Q: What does DFT-LDA give for V2Hf2S5Se3 [Pm]?
A: The net moment is 0.2 μB per atom.

Task: estimate the DFT (PBEsol) result for Fe6PtNi [I4/mmm].
Answer: net moment 2.0 μB per atom

Task: estimate the r2SCAN meta-GGA result for ThCr2Ge2 [I4/mmm].
Answer: net moment 0.0 μB per atom

Q: What does TM give for RuRhFe2P4 [Pm]?
A: The net moment is 0.1 μB per atom.

Q: What does r2SCAN meta-GGA give for MnCo4Pt [P2/m] (+1.5% uniaxial strain along [100])?
A: The net moment is 1.9 μB per atom.

Q: What does DFT (PBEsol) give for La4MoSbSe2 [P2/m]?
A: The net moment is 0.1 μB per atom.

Q: What does MS1 give for HgMn6Te7 [I-4m2]?
A: The net moment is 2.1 μB per atom.

Q: What does DFT (PBEsol) give for MoRuIrO6 [P-3m1] (at 6 GPa) (remark: doubtful: the cell isn't fully relaxed)?
A: The net moment is 0.2 μB per atom.

Task: estimate the DFT (PBEsol) result for ordered Hf0.5Zr0.5Fe2 [P-3m1].
Answer: net moment 0.9 μB per atom

Q: What does HSE06 hybrid DFT give for Co9AgCu2 [P-1] (P-1 order with 50% unlike pairs)?
A: The net moment is 1.4 μB per atom.

Task: estimate the HSE06 hybrid DFT result for Cr2FeGaN [P4/mmm].
Answer: net moment 1.6 μB per atom

Q: What does DFT (PBEsol) give for Hf2CrMn [Fm-3m] (-3% uniaxial strain along [111], other dimensions held)?
A: The net moment is 0.6 μB per atom.

Task: estimate the DFT (PBEsol) result for FeCu4Ni4 [I4/mmm].
Answer: net moment 0.5 μB per atom

Q: What does rev-vdW-DF2+U give for C10H24Cu2N4O8 [P-1] (remark: not the ground state)?
A: The net moment is 0.0 μB per atom.

Q: What does rVV10 give for Co2AlSi [Fm-3m] (spins ferromagnetic)?
A: The net moment is 0.3 μB per atom.

Q: What does HSE06 hybrid DFT give for GdTiO3 [P6_3/mmc] (remark: doubtful: the run may have ended in a false, metastable or unconverged electronic or spin state)?
A: The net moment is 1.4 μB per atom.
Experiment gives GdTiO3 (Pnma) a saturation moment per atom of 1.216 μB (single crystal, 5 K, vibrating-sample magnetometry at 9 T).